First-principles data

AlAsO4 (P2/c) was studied in CHGNet 0.3.0 (machine-learned potential), where its volume equals 9.2 Å³ per atom. When AlAsO4 (P3121) is measured, the volume is 13.61 Å³/atom (173 K, diffraction).

Within hybrid DFT (HSE06), Co2AlSi2 (P-3m1) (+2% biaxial strain in the (0001) plane) is found to have a volume of 12.2 Å³ per atom.